Computed values

compound	space group	functional	result	lab value
Li4O(O2)	R-3m	r2SCAN meta-GGA	mean atomic volume 8.6 A^3/atom	-
Sn5As2Te8	P-3m1	r2SCAN+rVV10	mean atomic volume 30.2 A^3/atom	-
iron monoboride	Cmcm	DFT (PBE)	maximum magnetic moment on an individual atom 1.28 Bohr magnetons; magnetisation μ0M 0.00 T; absolute DOS spin polarization at EF 0.0 %; energy by which FM order is favored over the best competing order -1 meV per magnetic atom	FeB (Pnma): ordered moment = 1.1 μB (for Fe, 4 K, magnetisation), saturation moment per atom = 0.56 μB (extrapolated to 0 K)
β-strontium carbodiimide	-	r2SCAN meta-GGA	formation energy -0.98 eV atom⁻¹	SrCN2 (phase not stated): formation enthalpy = -72.5 kcal/mol (298 K)
SrCuScS3	Cmcm	r2SCAN meta-GGA	energy required to release solid S 1.24 eV atom⁻¹; mass of sulfur liberated in step 1 relative to initial sample mass 5.5 %	-
InPaF6	I4	r2SCAN meta-GGA	magnetic moment per atom 0.00 μ_B/atom	-
Ag2CuSbS3	Cc	r2SCAN+rVV10	mean atomic volume 20.9 A^3/atom	-
CsCuNpSe2S	Cmcm	r2SCAN meta-GGA	formation energy -1.47 eV atom⁻¹	-
Y3CuAl3Ge2	P-62m	r2SCAN meta-GGA	calculated density 5.23 g/cm^3; E_compound − E_competing phases -23 meV per atom; cohesive energy Ec 4.59 eV atom⁻¹; DOS at EF 0.38 per eV per atom	-
FrBaSb	P4/nmm	r2SCAN+rVV10	formation energy -0.95 eV atom⁻¹	-
ordered Cs0.75K0.25Au	Pm-3m	DFT (PBE)	formation energy -0.28 eV atom⁻¹	-
ZnPo	F-43m	HSEsol	mean atomic volume 30.9 A^3/atom	volume = 31.39 Å³/atom (diffraction)
LiOH	P4/nmm	HSE06 hybrid DFT	computed lowest direct bandgap 5.97 eV	-
chalcopyrite CuBSe2	I-42d	HSEsol	computed band gap 2.26 eV	-
NaLuTe2	Fd-3m	DFT (PBE)	formation energy -1.25 eV atom⁻¹	-
La2Fe3Co3Ge2	P-4m2	r2SCAN meta-GGA	magnetic moment per atom 1.18 μ_B/atom	-